r²SCAN+D4 run on zinc diarsenide [No. 14] finished: formation energy = -0.21 eV/atom; vs measured: formation enthalpy = -0.2543 eV/atom (emf of a molten-salt cell)
AFQMC, under hydrostatic pressure run on BaSO4 [Pnma], on the r2SCAN structure (remark: in a supercell of 24 atoms, carried to the infinite crystal by the RPA) finished: bulk modulus = 60 GPa; vs measured: bulk modulus = 58.5 GPa (barite-type orthorhombic, powder, high-pressure x-ray diffraction)
r²SCANh run on SbAs [R3m] finished: volume = 26.7 Å³/atom; vs measured: SbAs (R-3m): volume = 25.35 Å³/atom (diffraction)
HSE06 run on alpha-molybdenum disilicide [No. 139] finished: formation energy = -0.55 eV/atom; vs measured: formation enthalpy = -132 kJ/mol (298 K, Knudsen effusion)
r²SCAN+D3 run on CoSn-type RhPb finished: formation energy = -0.14 eV/atom; vs measured: formation enthalpy = -33 kJ/mol (high-temperature direct synthesis calorimetry)
r²SCAN+rVV10 run on uranium trisilicide [No. 221] finished: lattice constant a = 4.015 Å; vs measured: a = 4.04 Å (Cu3Au type)
r²SCANh run on Ba3V4O13 [No. 15] finished: electronic permittivity = 3.20
HSE06+D3 run on c-silicon finished: TO phonon at Γ = 543 cm⁻¹, LO phonon at Γ = 543 cm⁻¹; vs measured: zone-centre TO phonon = 520 cm⁻¹ (diamond, single crystal, Raman), zone-centre LO phonon = 15.53 THz (diamond)
revPBE+D3 run on spinel MnFe2O4 [Fd-3m] (remark: D3 may have made this false) finished: elastic constant C33 = 194 GPa, elastic constant C44 = 64.6 GPa, elastic constant C66 = 64.6 GPa
PBEsol run on perite (PbBiO2Cl) finished: lattice constant a = 5.616 Å, lattice constant b = 12.268 Å, lattice constant c = 5.571 Å; vs measured: a = 5.627, b = 12.425, c = 5.575 Å (diffraction, on the paper's own axes)
PBE+D3 run on Na2Ti2As2O [No. 139] (remark: in its own antiferromagnetic order) finished: net magnetic moment = 0.00 μB/atom
OFR2 run on HgSb4S8 [C2/c] finished: formation energy = -0.26 eV/atom